{"formula": "NaFeI2F2", "sg": "I4122", "xc": "r2SCAN+U", "magnetic moment [μB/atom]": 0.00}
{"formula": "bismuth oxyselenide (Bi2O2Se)", "sg": "C2/m", "xc": "HSE06+D3", "cell volume per atom [Å3/atom]": 19.7, "experiment": "Bi2O2Se (I4/mmm): volume 18.49 Å³/atom (diffraction)"}
{"formula": "YRh5", "sg": "F-43m", "xc": "DFT-PBE", "cell volume per atom [Å3/atom]": 16.5, "experiment": "YRh5 (P6/mmm): volume 16.38 Å³/atom (diffraction)"}
{"formula": "(NH4)2WCl6", "sg": "Fm-3m", "xc": "r2SCAN+rVV10", "magnetic moment [μB/atom]": 0.00}
{"formula": "Na4Mn3Si2O9", "sg": "P-62m", "xc": "r2SCAN+U", "largest local moment [Bohr magnetons]": 3.96, "saturation magnetization [T]": 0.00, "energy gain of the FM state over the most stable alternative spin configuration [meV per magnetic atom]": -105}
{"formula": "CsPd2AuS4", "sg": "C2/m", "xc": "r2SCAN+rVV10", "density ρ [g/cm³]": 5.23, "cohesive energy E_c [eV atom⁻¹]": 3.78}
{"formula": "KNi2AlO6", "sg": "P-31m", "xc": "r2SCAN+rVV10", "density ρ [g/cm³]": 3.63, "formation energy with respect to competing phases [meV atom⁻¹]": -11, "cohesive energy E_c [eV atom⁻¹]": 4.93}
{"formula": "Li2Ba", "sg": "I41/amd", "xc": "DFT-r2SCAN", "formation energy from the elements [eV atom⁻¹]": 0.06}
{"formula": "LiPd5Zn4", "sg": "P4/mmm", "xc": "DFT-r2SCAN", "magnetic moment [μB/atom]": 0.00}
{"formula": "MgTi2O4", "sg": "P41212", "xc": "DFT-r2SCAN", "calculated minimum vertical gap between the valence and conduction bands [eV]": 0.34}
{"formula": "Tl2Pt3S4", "sg": "C2/m", "xc": "r2SCAN+rVV10", "cell volume per atom [Å3/atom]": 22.2}
{"formula": "T2-MgAl2C2", "sg": "P-3m1", "xc": "r2SCAN+rVV10", "density ρ [g/cm³]": 2.99, "formation energy with respect to competing phases [meV atom⁻¹]": -40, "cohesive energy E_c [eV atom⁻¹]": 5.14}
{"formula": "FeCrF6", "sg": "R-3", "xc": "r2SCAN+rVV10", "cell volume per atom [Å3/atom]": 11.6}
{"formula": "Cu4TiS4", "sg": "I-42m", "xc": "HSEsol", "cell volume per atom [Å3/atom]": 17.6}
{"formula": "KAgO", "sg": "Cmc21", "xc": "DFT-r2SCAN", "formation energy from the elements [eV atom⁻¹]": -0.82}
{"formula": "BaSrCu5O8", "sg": "Pmmm", "xc": "DFT-r2SCAN", "magnetic moment [μB/atom]": 0.00}
{"formula": "AlSCl", "sg": "Pca21", "xc": "DFT-HSE06", "calculated minimum vertical gap between the valence and conduction bands [eV]": 5.76}
{"formula": "CdGeI4", "sg": "C2/m", "xc": "r2SCAN+D4", "density ρ [g/cm³]": 5.25, "formation energy with respect to competing phases [meV atom⁻¹]": 5}
{"formula": "KMnGeO4", "sg": "Pnma", "xc": "r2SCAN+U+rVV10", "cell volume per atom [Å3/atom]": 12.3}
{"formula": "Th2CN", "sg": "I41/amd", "xc": "DFT-r2SCAN", "bulk elastic modulus [GPa]": 166}
{"formula": "SrCdO2", "sg": "R-3m", "xc": "DFT-r2SCAN", "magnetic moment [μB/atom]": 0.00}
{"formula": "K3CuO2", "sg": "P42/mnm", "xc": "DFT-r2SCAN", "density ρ [g/cm³]": 2.81, "formation energy with respect to competing phases [meV atom⁻¹]": 9, "cohesive energy E_c [eV atom⁻¹]": 3.21}
{"formula": "Pt6S5Br2", "sg": "Amm2", "xc": "HSE06+D3", "cell volume per atom [Å3/atom]": 19.9}
{"formula": "Tm2OsIr3B4", "sg": "C2", "xc": "DFT-PBE", "rigidity modulus [GPa]": 36.8, "elastic modulus (E) [GPa]": 104}
{"formula": "K2PdTe2", "sg": "Immm", "xc": "DFT-PBE", "formation energy from the elements [eV atom⁻¹]": -0.81}
{"formula": "ScTaVB6", "sg": "P-6m2", "case": "non-spin-polarized", "xc": "DFT-r2SCAN", "formation energy from the elements [eV atom⁻¹]": -0.84}
{"formula": "SrCa2Ga6", "sg": "P6/mmm", "xc": "DFT-r2SCAN", "cell volume per atom [Å3/atom]": 23.8}
{"formula": "Cu3Co3O8", "sg": "P-4m2", "xc": "DFT-r2SCAN", "formation energy from the elements [eV atom⁻¹]": -1.02}
{"formula": "La4Eu3Rh4Te5", "sg": "R-3m", "xc": "DFT-PBE", "saturation magnetization [T]": 0.17, "magnitude of the spin polarization at the Fermi level [%]": 26}
{"formula": "Lu4PtGa12", "sg": "Im-3m", "xc": "DFT-r2SCAN", "formation energy from the elements [eV atom⁻¹]": -0.60}
{"formula": "NaMnTiBr6", "sg": "P312", "xc": "r2SCAN+U+rVV10", "calculated minimum vertical gap between the valence and conduction bands [eV]": 1.65}
{"formula": "SrMn2O4", "sg": "Ama2", "xc": "r2SCAN+rVV10", "calculated band gap E_g [eV]": 1.57}